PBE0@PBE run on skippenite (Bi2Se2Te) (R-3m), sheet, 3 layers finished: theoretical bandgap = 1.61 eV [experimental value: bulk Bi2Se2Te (alloy, R-3m): band gap = 0.25 eV (ARPES at 10-80 K)]
HSE06@PBE run on Zn3CdTe4 (P-43m) finished: theoretical bandgap = 1.82 eV
PBEsol+D3 run on InGaP2 (P3m1), (11-20) surface, 8.0 Å film finished: theoretical bandgap = 1.71 eV [experimental value: bulk Ga0.5In0.5P (alloy, F-43m): band gap = 1.9 eV (298 K, direct, random alloy (disordered Ga/In))]
DFT-PBE run on tetragonal YB₄ (P4/mbm), (100) surface, 10.6 Å thick layer finished: theoretical bandgap = 0.00 eV [experimental value: bulk YB4 (tetragonal, P4/mbm): band gap = 0 eV (a metal, no gap)]
HSE06@PBE run on orthorhombic MgCdZn₂O₄ (Amm2) finished: theoretical bandgap = 2.28 eV
SCAN run on orthorhombic YSc₃In₂N₆ (Pmm2) finished: theoretical bandgap = 1.51 eV
DFT-PBE run on cubic Tl₆NbAsSe₈ (P4̄3m) finished: theoretical bandgap = 0.83 eV
DFT-PBEsol run on orthorhombic ZrNb₂ (Fmmm), (010) surface, 19.7 Å thick layer finished: theoretical bandgap = 0.00 eV